- NbSn2 (Fddd), at 2 GPa: r²SCAN calculated band gap Eg 0.00 eV [experimental value: NbSn2 (Fddd) at ambient pressure: band gap = 0 eV (a metal, no gap)]
- InGeTe4 (Cmc21), at 1.5 GPa: HSE06 calculated band gap Eg 0.00 eV
- PtPd3P (C2/m), +1% biaxial strain in the (001) plane: HSE06 calculated band gap Eg 0.00 eV
- CdPb5S2Se4 (P1): revM11 calculated band gap Eg 5.15 eV